DFT results

TiTaNbC3 [P3m1] (+2.25% biaxial strain in the (10-10) plane) was studied in r²SCAN, where its calculated E_g equals 0.00 eV.

W2BSi [P-6m2, hexagonal] (using the W2CSi cell parameters) was studied in revPBE, where its calculated E_g equals 0.00 eV.

InAlO3 [Imma, orthorhombic] (using the LaAlO3 cell parameters) was studied in HSE06@PBE, where its calculated E_g equals 2.72 eV.

Within HSE06, CuAu-type CuInSe2 (under biaxial strain of +1% in the (001) plane) (remark: doubtful: the pseudopotential, basis or grid may have caused an error) is found to have a calculated E_g of 0.00 eV. In experiments on unstrained CuInSe2 (chalcopyrite, I-42d), the band gap is 1.0 eV (298 K).

Within SCC-DFTB (tight binding), lonsdaleite (C) (+2% equibiaxial strain in (0001), other strain components zero) is found to have a calculated E_g of 6.19 eV. Experiment gives unstrained C (diamond, Fd-3m) a band gap of 5.5 eV (bulk).

Within HSE06, a 2D slab of Au2Ga2S3Te is found to have a calculated E_g of 0.00 eV.

ordered Al0.5In0.5Sb [P-4m2, tetragonal] (+0.75% strain applied along the [001] axis) was studied in LDA, where its calculated E_g equals 0.52 eV.

Within PBE, CoCu3Al4 [P3m1, trigonal] is found to have a calculated E_g of 0.00 eV.

BaTiS3 [P4mm, tetragonal] was studied in SCAN, where its calculated E_g equals 0.00 eV. When BaTiS3 (quasi-1D hexagonal, P63cm) is measured, the band gap is 0.28 eV (optical absorption).

Within PBE, ordered Ta0.5Nb0.5O2 [P-421m, tetragonal] ([001], [100] shear strain component = +2.25%) is found to have a calculated E_g of 0.00 eV.

NaGaZr2O6 [P4/mmm, tetragonal] was studied in r²SCAN, where its calculated E_g equals 0.00 eV.

cubic CsPbBr3 [Pm-3m, cubic] (-1.5% strain applied along the [110] axis) was studied in PBEsol, where its calculated E_g equals 1.37 eV.

SrYCoO4 [Cmmm] (Amm2 order with 67% unlike pairs) was studied in PW91, where its calculated E_g equals 0.00 eV.

14H-SiC [P3m1] (-3.6% biaxial strain in the (0001) plane) was studied in HSE06@PBE, where its calculated E_g equals 2.50 eV. In the lab, unstrained SiC (2H, P63mc) shows a band gap of 3.2 eV.

Co2Cu2InTl [P-6m2, hexagonal] was studied in LDA, where its calculated E_g equals 0.00 eV.

Within LDA, Cd6SSe5 [P3m1, trigonal] ([0001], [11-20] shear strain component = +2.25%) (remark: doubtful: the result may have an error that comes from the set-up or the analysis) is found to have a calculated E_g of 0.27 eV.

KLiNb2Se4 [P-3m1, trigonal] (under uniaxial strain of +3% in the [11-20] direction, other dimensions fixed) was studied in PBE, where its calculated E_g equals 0.60 eV.

Within PBE, ZrScInC [P-6m2, hexagonal] (-3% equibiaxial strain in (10-10), other strain components zero) is found to have a calculated E_g of 0.00 eV.

Cu3Hg3P4 [P-43m, cubic] was studied in PBEsol, where its calculated E_g equals 0.00 eV.

In2AlGaMg2O8 [Pm] (+1% uniaxial strain along [001]) was studied in PBE, where its calculated E_g equals 2.13 eV.

ScYO3 [R32, rhombohedral] was studied in PBE, where its calculated E_g equals 4.35 eV. Experimentally, ScYO3 (phase not stated) has a band gap of 5.8 eV (film, co-sputtered on Ge).

Cu2PbSnS5 [P3m1, trigonal] (at 2 gigapascals) was studied in rSCAN, where its calculated E_g equals 0.00 eV.

Within PBE, Cs2LaTa2O8 [P4/mmm] is found to have a calculated E_g of 0.00 eV.

Cd6S5Se [Cm, monoclinic] (+3% equibiaxial strain in (001), other strain components zero) was studied in HSE06@PBE, where its calculated E_g equals 1.75 eV.